{"formula": "tetragonal SnP", "case": "-3% biaxial strain in the (001) plane, other dimensions held", "xc": "PET-MAD-S 1.6 (machine-learned potential)", "remark": "without LO-TO splitting", "highest-frequency Γ mode without LO–TO splitting [cm⁻¹]": 285}
{"formula": "Mg1 O7 Zn6", "sg": "Cm, #8", "xc": "SevenNet-0 (machine-learned potential)", "remark": "without LO-TO splitting", "highest-frequency Γ mode without LO–TO splitting [cm⁻¹]": 558}
{"formula": "wurtzite GaP", "case": "+4.5% biaxial strain in the (11-20) plane, other dimensions held", "xc": "GFN1-xTB (tight binding)", "remark": "without LO-TO splitting", "highest-frequency Γ mode without LO–TO splitting [cm⁻¹]": 275, "measured": "unstrained GaP (zinc blende, F-43m): highest zone-centre phonon 367.3 cm⁻¹ (300 K, Raman scattering)"}
{"formula": "C", "case": "two-dimensional crystal, -1% uniaxial strain in its plane, at right angles to a shortest lattice vector", "xc": "DFT-PBEsol", "remark": "without LO-TO splitting", "highest-frequency Γ mode without LO–TO splitting [cm⁻¹]": 1618}
{"formula": "Mo1 N3 W2", "sg": "I4/mmm, #139", "xc": "DFT-PBE", "remark": "without LO-TO splitting", "highest-frequency Γ mode without LO–TO splitting [cm⁻¹]": 621}
{"formula": "Al1 B2 In3 N6", "sg": "Cm, #8", "xc": "PET-MAD-S 1.6 (machine-learned potential)", "remark": "without LO-TO splitting", "highest-frequency Γ mode without LO–TO splitting [cm⁻¹]": 1033}
{"formula": "fluorite-type BaF2", "case": "-3% biaxial strain in the (110) plane", "xc": "MACE-MPA-0 (machine-learned potential)", "remark": "without LO-TO splitting", "highest-frequency Γ mode without LO–TO splitting [cm⁻¹]": 261, "measured": "unstrained BaF2 (fluorite, Fm-3m): highest zone-centre phonon 240.9 cm⁻¹ (single crystal, 300 K, Raman spectroscopy)"}
{"formula": "Co1 Ru1 Sn2", "sg": "P6/mmm, #191", "xc": "MACE-MPA-0 (machine-learned potential)", "remark": "without LO-TO splitting", "highest-frequency Γ mode without LO–TO splitting [cm⁻¹]": 249}